| compound | symmetry | system | method | result | expt. |
|---|---|---|---|---|---|
| V3HfSi4 | Pmm2, #25 | under biaxial strain of +1% in the (100) plane | PBE | maximum first-shell V–neighbour separation r_max 3.102 Å; ε⊥ (normal to the (100) plane) -1.889 % | - |
| Zr2BaSrO6 | P4/mmm, #123 | uniaxial strain ε = +0.75% along [100] | PET-OMAD-S+D3(BJ) (machine-learned potential) | volume 14.2 Å³ per atom | - |
| ordered In0.4Al0.6As | C2, #5 | under biaxial strain of -1% in the (001) plane | HSE06@PBE | calculated direct gap Eg,dir 1.527 eV | - |
| Al2GaPAs2 | P3m1, #156 | uniaxial strain ε = +0.75% along [0001] | HSE06@PBE | calculated bandgap 1.98 eV | - |
| hexagonal ZnTe | P6_3mc, #186 | - | PBEsol+U | calculated direct gap Eg,dir 1.070 eV | ZnTe (P63mc): band gap 2.3 eV (nanostructure, micro-photoluminescence of single nanowires at room temperature) |
| BaFe2S3 | Cmcm | - | PW91 | N(E) within ~0.4 eV of EF 0.588 states/eV per atom | - |
| RhNi2Fe3 | P3m1 | - | PBEsol | formation energy from the elements 0.04 eV per atom | - |
| PbZnCu2S4 | I-42m, #121 | - | PET-OMAD-S (machine-learned potential) | formation energy from the elements -0.38 eV per atom | - |
| ordered Ge0.5Si2.5N4 | R-3m, #166 | under 6 GPa pressure | GFN1-xTB (tight binding) | volume 9.0 Å³ per atom | - |
| CdHgCu4Si2Se8 | Pm | - | PBE | calculated direct gap Eg,dir 0.233 eV | - |
| MoSnSe4 | Imma | - | MACE-MPA-0 (machine-learned potential) | lowest zone-center optical phonon frequency (negative if imaginary) -146.9 cm^-1 | - |
| Zn2Mg2Se3Te | Cm, #8 | - | HSE06@PBE | calculated direct gap Eg,dir 2.240 eV | - |
| Al4PbBaTe8 | P422, #89 | under biaxial strain of -1.5% in the (001) plane | PBE | volume 33.7 Å³ per atom | - |
| ordered MgS0.8Te0.2 | R3m, #160 | - | PBEsol | volume 24.4 Å³ per atom | - |
| CaSrSn2O6 | P4/mmm | - | LDA | formation energy from the elements -2.49 eV per atom | - |
| NiPtFe2 | Pmmm, #47 | - | PBEsol | cell parameter a 2.615 Å; unit-cell edge length b 3.612 Å; unit-cell edge length c 5.151 Å; ρ 12.47 g cm⁻³; mean NN distance 2.482 Å; minimum first-shell distance around Pt 2.575 Å | - |